Task: estimate the DFT-r2SCAN result for tetragonal PtZn₈ in I4/mmm, no. 139.
Answer: DOS within ~0.2 eV of EF 0.231 states/eV per atom

Q: What does DFT-PBEsol give for CrPb in P213 (remark: not the ground state)?
A: The DOS within ~0.2 eV of EF is 1.011 states/eV per atom, the spin polarization near EF is -19.18 % and the maximum local spin moment is 3.281 μB.

Task: estimate the GAM result for rhombohedral Re₂SSeTe₂ in R3m, no. 160.
Answer: DOS within ~0.2 eV of EF 0.870 states/eV per atom

Task: estimate the WC result for Ni2In3 in P-3m1 (+1.5% uniaxial strain along [11-20], other dimensions held).
Answer: DOS within ~0.2 eV of EF 0.350 states/eV per atom

Q: What does DFT-PBEsol give for tetragonal Hf₃Fe in P4/mmm, no. 123?
A: The DOS within ~0.2 eV of EF is 1.127 states/eV per atom, the ⟨vF⟩ is 3.017 10⁵ m/s, the spin polarization near EF is 4.71 %, the maximum local spin moment is 0.272 μB and the structural energy difference relative to the Cmcm form is 48.80 meV atom⁻¹.

Task: estimate the DFT-PBEsol result for CoGe2 in C2/m (+1% biaxial strain in the (001) plane).
Answer: DOS within ~0.2 eV of EF 0.495 states/eV per atom, ΔE vs. the undeformed cell 2.114 meV atom⁻¹ and mean in-plane stress σ∥ (positive = tensile) 2.277 GPa

Task: estimate the DFT-r2SCAN result for tetragonal Ti₈Ni in I4/mmm, no. 139.
Answer: DOS within ~0.2 eV of EF 1.656 states/eV per atom

Q: What does DFT (LDA) give for orthorhombic K₂In₂O₂TeS in Pmm2, no. 25?
A: The DOS within ~0.2 eV of EF is 0.191 states/eV per atom.

Task: estimate the DFT-r2SCAN result for hexagonal SnGe in P6₃mc, no. 186.
Answer: DOS within ~0.2 eV of EF 0.018 states/eV per atom, G_Hill 36.04 GPa, E_Hill 88.69 GPa, structural energy difference relative to the P21 form -110.5 meV atom⁻¹, isotropic Poisson ratio (VRH) 0.230 and calculated Vickers hardness (empirical relation) 5.442 GPa

Task: estimate the mBEEF result for cubic CoCu₄In in F4̄3m, no. 216 ((001)-plane biaxial strain: +0.8%) (remark: doubtful: the cells may be in different spin or electronic states, so their differences needn't come from the stated change).
Answer: DOS within ~0.2 eV of EF 1.026 states/eV per atom, spin polarization near EF -62.78 % and maximum local spin moment 1.831 μB

Task: estimate the rev-vdW-DF2 result for hexagonal ZrPtAl in P6̄2m, no. 189 (-2% strain applied along the [11̄00] axis) (remark: doubtful: the average over energy may be far from the value at the Fermi level itself, and can even change the other way).
Answer: DOS within ~0.2 eV of EF 0.675 states/eV per atom

Task: estimate the r2SCAN+SOC result for orthorhombic BaPdSn₂ in Cmcm, no. 63.
Answer: DOS within ~0.2 eV of EF 0.503 states/eV per atom

Task: estimate the optPBE-vdW result for NbPtAl in P-62m (on the lattice of NbPtIn).
Answer: DOS within ~0.2 eV of EF 0.825 states/eV per atom

Q: What does DFT-PBEsol give for rhombohedral GdPtAl₄Ge₂ in R3̄m, no. 166?
A: The DOS within ~0.2 eV of EF is 0.236 states/eV per atom, the spin polarization near EF is -0.88 % and the maximum local spin moment is 6.958 μB.

Q: What does DFT (LDA) give for cubic In₇Te in Fm3̄m, no. 225 (+0.75% strain applied along the [110] axis) (remark: doubtful: the k-mesh, or the interpolation on it, may be too coarse)?
A: The DOS within ~0.2 eV of EF is 0.380 states/eV per atom.

Task: estimate the DFT-r2SCAN result for tetragonal Mn₃N₂ in I4/mmm, no. 139 (+3% strain applied along the [001] axis) (remark: not the ground state).
Answer: DOS within ~0.2 eV of EF 0.470 states/eV per atom, spin polarization near EF -5.48 % and maximum local spin moment 3.216 μB
As measured, unstrained Mn3N2 (I4/mmm) has an ordered moment of 3.4 μB (for Mn, 11 K, neutron powder diffraction).

Q: What does vdW-DF-cx give for Ba2Cu2BiSbF2 in P4mm?
A: The DOS within ~0.2 eV of EF is 0.364 states/eV per atom.

Q: What does DFT-PBEsol give for cubic Y₂PdAg in Fm3̄m, no. 225 (constrained to the Sc₂PdAg lattice)?
A: The DOS within ~0.2 eV of EF is 0.745 states/eV per atom, the ⟨vF⟩ is 4.826 10⁵ m/s, the G_Hill is 38.31 GPa, the E_Hill is 106.9 GPa, the single-crystal elastic constant C11 is 195.2 GPa and the single-crystal elastic constant C12 is 156.8 GPa.

Q: What does MS0 give for trigonal Pd₄In₃Sn₂Sb in P3m1, no. 156 (constrained to the Au₄In₃Sn₂Sb lattice)?
A: The DOS within ~0.2 eV of EF is 0.385 states/eV per atom.

Task: estimate the DFT-PBEsol result for tetragonal Nb₅CrMn₄ in P4/mmm, no. 123 ((001)-plane biaxial strain: -1.5%).
Answer: DOS within ~0.2 eV of EF 0.637 states/eV per atom, maximum local spin moment 0.056 μB, ΔE vs. the undeformed cell 10.17 meV atom⁻¹ and mean in-plane stress σ∥ (positive = tensile) -7.680 GPa

Task: estimate the r2SCAN+rVV10 result for Ru2RhNi2Al5 in R-3m.
Answer: DOS within ~0.2 eV of EF 0.346 states/eV per atom

Q: What does AM05 give for hexagonal Zr₂ScN in P6₃/mmc, no. 194?
A: The DOS within ~0.2 eV of EF is 1.115 states/eV per atom.

Q: What does vdW-DF-C09 give for tetragonal Pb₂SnZnTe₄ in P4/mmm, no. 123 (pressurized to 6 GPa)?
A: The DOS within ~0.2 eV of EF is 0.194 states/eV per atom.

Q: What does DFT-PBEsol give for ZrCoGe in P63/mmc?
A: The DOS within ~0.2 eV of EF is 0.880 states/eV per atom.